Computed values

TiWGe [P$\bar{6}$2m], +0.5% biaxial strain in the (11-20) plane; optB88-vdW; density of states within about 0.2 eV of the Fermi level 0.883 states/eV per atom
ordered Sn$_{0.75}$Ge$_{0.25}$O$_2$ [Immm]; GGA-PBE; lattice constant a 6.320 Å; lattice constant b 6.714 Å; lattice constant c 6.732 Å; density 6.473 g/cm³; mean distance to the nearest neighbour 1.992 Å
Al$_2$Cu [P4/mmm], at 9 GPa; revTPSS (remark: doubtful: it includes the strain energy of another functional's geometry); enthalpy relative to the I4/mmm structure 190.6 meV/atom
sodium bismuth sulfide [R$\bar{3}$m], +0.8% biaxial strain in the (0001) plane; r2SCAN+D3(BJ); mean electron effective mass 0.27 m_e
RbCuTiN$_2$ [P$\bar{4}$m2], -1.5% uniaxial strain along [100]; GGA-PBE; mean electron effective mass 0.42 m_e
α-PbO2-type titania, +1% uniaxial strain along [001]; vdW-DF-C09; energy relative to the unstrained cell 0.851 meV/atom; uniaxial stress, positive in tension 2.662 GPa
Ga$_6$AlP$_4$As$_3$ [R3m]; GGA-PBEsol; volume 21 Å³/atom
NbSi$_2$C$_3$ [I$\bar{4}$m2]; WC (remark: doubtful: it includes the strain energy of another functional's geometry); formation energy 0.1 eV/atom
Ba$_3$PbSn$_4$O$_{12}$ [Pmm2]; MACE-MPA-0 (machine-learned potential); formation energy -2.1 eV/atom
Ti$_3$SnO$_8$ [Immm]; r2SCAN+D3(BJ); formation energy -3.0 eV/atom
ordered Ga$_{0.5}$Al$_{0.5}$N [P3m1], -3% biaxial strain in the (0001) plane; GGA-PBEsol; volume 10 Å³/atom
cubic tungsten(VI) oxide, -2% biaxial strain in the (001) plane; PET-OMAD-S (machine-learned potential); energy relative to the unstrained cell 24.10 meV/atom; mean in-plane stress, positive in tension -14.77 GPa
MgCdZnO3 [P3m1]; HSE06 hybrid DFT; computed smallest direct gap 1.313 eV
NbMoS$_4$, isolated sheet, +1.5% uniaxial strain in its plane, at right angles to a shortest lattice vector, other dimensions held; PW91; density of states within about 0.2 eV of the Fermi level 0.472 states/eV per atom
Ga$_2$AlAs$_2$Sb [P3m1], +1.5% uniaxial strain along [11-20], other dimensions held; DFT-LDA; energy relative to the unstrained cell 1.983 meV/atom; uniaxial stress, positive in tension 1.770 GPa
beta-quartz silicon dioxide, -1.2% uniaxial strain along [1-100]; GGA-PBE; mean transverse strain 0.385 %
Na$_2$MnVO$_4$ [C2/m]; r2SCAN meta-GGA; net magnetic moment 0.8 μB/atom
Co$_2$HfSi$_2$ [I4/mmm], +0.8% biaxial strain in the (001) plane; GGA-PBEsol; strain normal to the (001) plane -0.645 %
Fe$_5$Co$_4$Pd [P4/mmm], +0.5% biaxial strain in the (001) plane; EAM (force field) (remark: doubtful: it relaxed to a cell whose proportions differ from the given one's by over 8%); energy relative to the unstrained cell 0.196 meV/atom; mean in-plane stress, positive in tension 0.560 GPa
LuScTa$_2$O$_8$ [Cm]; r2SCAN meta-GGA; hole mass (harmonic mean over directions) 2.734 m_e
GeBi$_2$S$_2$Te$_2$ [I$\bar{4}$m2], at 4 GPa; PET-OMAD-S (machine-learned potential); volume 25 Å³/atom
ZrMoN2 [P-3m1], +1.5% biaxial strain in the (0001) plane, other dimensions held; GGA-PBEsol; mean distance to the nearest neighbour 2.225 Å; shortest distance from N to its first shell of neighbours 2.201 Å; longest distance from N to its first shell of neighbours 2.297 Å
CoSe [P63/mmc], +1.5% uniaxial strain along [0001]; CHGNet 0.3.0 (machine-learned potential) (remark: doubtful: it relaxed to a cell whose proportions differ from the given one's by over 8%); volume 14 Å³/atom; vs measured: unstrained CoSe (P63/mmc): volume 15.12 Å³/atom (diffraction)
BiInBr$_6$, isolated sheet, +4.8% biaxial strain in its plane; PET-MAD-S 1.6+D3(BJ) (machine-learned potential); energy relative to the unstrained cell 16.08 meV/atom; mean in-plane stress, positive in tension 0.951 N/m
FeAlO$_3$ [R32], at 4 GPa; GGA-PBEsol; lattice constant a 4.857 Å; lattice constant c 13.22 Å; density 4.826 g/cm³; mean distance to the nearest neighbour 1.873 Å
ordered In$_{0.875}$Ga$_{0.125}$Te$_{0.5}$Se$_{0.5}$ [Pm], +2% uniaxial strain along [100]; r2SCAN+D3(BJ); lattice constant a 7.310 Å; lattice constant b 4.122 Å; lattice constant c 17.21 Å; density 5.443 g/cm³; mean distance to the nearest neighbour 2.690 Å; shortest distance from Ga to its first shell of neighbours 2.526 Å
BaAg$_3$Ga$_4$ [P4/mmm], on the lattice of BaCu3Ga4; DFT-LDA; density of states within about 0.2 eV of the Fermi level 0.409 states/eV per atom
YScInN$_3$ [Imm2]; GGA-PBEsol (remark: doubtful); hole mass (harmonic mean over directions) 0.614 m_e
ZrMoSi4 [P2], +1.6% uniaxial strain along [001], other dimensions held; DFT-LDA; computed band gap 0.0 eV
Tl [P63/mmc], -0.5% biaxial strain in the (0001) plane; GGA-PBEsol; density of states within about 0.2 eV of the Fermi level 0.412 states/eV per atom; mean Fermi velocity 11.64 10⁵ m/s; energy relative to the unstrained cell 0.303 meV/atom; mean in-plane stress, positive in tension -0.317 GPa
SbFeO3 [R3c]; PBE+U; largest spin moment on one atom 4.181 μB
ordered Hf$_{0.5}$Ti$_{0.5}$GeO$_4$ [I$\bar{4}$]; GGA-PBEsol; volume 10 Å³/atom